Computed values

* CdPbSe2 [P-4m2]: LDA (remark: doubtful: the cell is unstable against strain in DFT) elastic stiffness constant C11 55.48 GPa, elastic stiffness constant C12 34.46 GPa, elastic stiffness constant C13 44.28 GPa, elastic stiffness constant C33 59.78 GPa, elastic stiffness constant C44 -25.31 GPa
* Ga2AlN3 [I-4m2]: PBEsol elastic stiffness constant C33 273.0 GPa, elastic stiffness constant C44 158.6 GPa, Poisson's ratio from the Hill-averaged bulk and shear moduli 0.263, Vickers hardness (empirical model) 16.50 GPa, aggregate compressional wave velocity VP 8.076 km s⁻¹, transverse elastic wave velocity in the polycrystal 4.580 km s⁻¹
* W [Im-3m]: PBE volume per atom 16 Å^3/atom; vs measured: volume = 15.85 Å³/atom (298 K, diffraction)
* delafossite LaCuO2 [R-3m]: HSE06 calculated energy gap 3.9 eV
* L12 NbRh3, with the lattice vectors of HfRh3: PBEsol electronic DOS in a window of about ±0.2 eV centered on the Fermi energy 0.589 states/eV per atom, average vF 5.078 10⁵ m/s, Drude ħω_p (rms average over x, y and z) 5.505 eV, ρ × λ (directional average) 9.586 10⁻¹⁶ Ω m²
* In4P3Bi [I-42m]: PBEsol ρ_calc 5.630 g/cm^3, average distance from each atom to its closest neighbor 2.593 Å, a-axis lattice constant 6.086 Å, lattice constant c 12.12 Å, average Bi-site bond length (4 nearest neighbors) 2.830 Å
* HfVGe2 [P4/mmm]: PBE (remark: not the ground state) net magnetization 0.2 Bohr magnetons per atom
* GaBAs2 [P-4m2]: PET-OMat-S (machine-learned potential) Tr(κL)/3 at room temperature 44.09 W/(m·K), κL (⊥ c, 300 K) 47.58 W/(m·K), c-axis component of the lattice thermal conductivity tensor at room temperature 37.12 W/(m·K), Tr(κL)/3 at room temperature with zero isotopic mass variance 46.39 W/(m·K)
* ordered AlP0.5Sb0.5 [P-4m2], with the lattice vectors of Al2PAs: HSE06 calculated Eg^dir 1.070 eV
* RbLiS [P4/nmm]: r²SCAN electron band mass 0.35 mₑ
* bcc Ta: r²SCAN volume per atom 18 Å^3/atom; vs measured: volume = 18.01 Å³/atom (diffraction)
* Ba3Al2Si2 [Immm]: r²SCAN volume per atom 32 Å^3/atom; vs measured: volume = 29.86 Å³/atom (diffraction)
* rock-salt SrTe [Fm-3m], at 1 GPa: MS2 calculated energy gap 2.0 eV; vs measured: SrTe (Fm-3m) at ambient pressure: smallest direct gap = 3.6 eV (optical spectroscopy)
* delafossite AgInO2 [R-3m], at 20 GPa: PBEsol volume per atom 13 Å^3/atom; vs measured: AgInO2 (R-3m) at ambient pressure: volume = 14.63 Å³/atom (diffraction)
* BAlNP [Pmm2]: rSCAN electronic DOS in a window of about ±0.2 eV centered on the Fermi energy 0.160 states/eV per atom, average vF 8.516 10⁵ m/s
* RbW3 [Fm-3m]: PBEsol compression modulus 170 GPa
* TaWMoC2 [R3m]: PBEsol heat of formation -0.2 eV per atom
* In4P3N [P-43m]: PBEsol compression modulus 77 GPa
* ScCu2Si2 [I4/mmm]: PBEsol compression modulus 134 GPa
* cubic diamond (C), -1.6% (001) biaxial strain: SCC-DFTB (tight binding) electron band mass 0.37 mₑ; vs measured: unstrained C (diamond, Fd-3m): electron mass = 0.386 m_e (single crystal, conductivity, time-resolved cyclotron resonance)
* RbO3Cl [R3m]: HSE06@PBE calculated energy gap 6.8 eV
* hexagonal close-packed Lu: LDA volume per atom 26 Å^3/atom; vs measured: volume = 29.50 Å³/atom (diffraction)
* GaBP2 [P-4m2]: PBEsol ρ_calc 3.824 g/cm^3, average distance from each atom to its closest neighbor 2.103 Å, average bond length from B to its 4 closest atoms 2.041 Å, average bond length from Ga to its 4 closest atoms 2.290 Å
* ordered Zr0.25Ti0.75N [Pm-3m]: PBE heat of formation -1.7 eV per atom
* B2NP [Amm2], -4.5% uniaxial strain along [100]: LDA volume per atom 10 Å^3/atom
* BaCu2Se2 [I4/mmm], -1.5% (001) biaxial strain: PBEsol (remark: doubtful: the gap is so narrow that the bands may be inverted) reciprocal of the direction-averaged inverse hole effective mass 0.184 mₑ
* PtAuCu6 [Fm-3m]: PBEsol aggregate compressional wave velocity VP 4.668 km s⁻¹, transverse elastic wave velocity in the polycrystal 2.344 km s⁻¹, elastic-constant Debye temperature TD 336.7 K
* wurtzite BP: PBEsol polycrystalline shear modulus in the Voigt-Reuss-Hill approximation 163.7 GPa, Hill-averaged Young's modulus 371.8 GPa, elastic stiffness constant C11 412.7 GPa, elastic stiffness constant C12 63.26 GPa, elastic stiffness constant C13 28.32 GPa; vs measured: BP (F-43m): shear modulus = 136 GPa, Young's modulus = 324 GPa
* RbSe2 [I4/mmm]: MACE-MPA-0 (machine-learned potential) heat of formation -0.5 eV per atom
* ordered Mg0.5Zn0.5O [R-3m], +1.5% (0001) biaxial strain: PBE+D3(BJ) calculated energy gap 2.5 eV; vs measured: Mg0.5Zn0.5O (alloy, P63mc): band gap = 4.5 eV (film)
* anatase TiO2 [I41/amd], +1.5% biaxial strain in the (110) plane: PBEsol total energy per atom referenced to zero strain 3.148 meV/atom, ⟨σ∥⟩ (tension positive) 3.136 GPa
* wurtzite AgI: optB88-vdW volume per atom 37 Å^3/atom; vs measured: volume = 34.03 Å³/atom (diffraction)